First-principles data

Rb2NiC2O6 (Fdd2) by PBE+U -> formation energy -1.89 eV per atom
Ta4Ag intermetallic (I4/mmm) by PBEsol -> formation energy 0.18 eV per atom
Sc2Ti2O7 (scandium titanium oxide) (C2/m) by PBEsol -> formation energy -3.34 eV per atom
scandium niobate (I-4m2) by r2SCAN -> formation energy -3.37 eV per atom
Au3AsSe4 (I-42m) by PBE -> formation energy 0.05 eV per atom
Li2Ni2TeO6 (C2/m) by PBE+U -> formation energy -1.72 eV per atom
Zn2SnSe2Te (I4/mmm) by PBE (remark: doubtful: it includes the strain energy of another functional's geometry) -> formation energy -0.21 eV per atom
Sn4CGe3 (Amm2) by PET-OMat-S (machine-learned potential) -> formation energy 0.36 eV per atom
B32 LiGa by LDA -> formation energy -0.39 eV per atom [measured: formation enthalpy -69 kJ/mol (by direct reaction calorimetry)]
SnC2O6 (C222) by r2SCAN (remark: doubtful: it includes the strain energy of another functional's geometry) -> formation energy -0.91 eV per atom
CaRu2PAs (I4mm) by PBEsol -> formation energy -0.82 eV per atom
Sc3InO6 (scandium indium oxide) (R3) by r2SCAN (remark: doubtful: it includes the strain energy of another functional's geometry) -> formation energy -3.32 eV per atom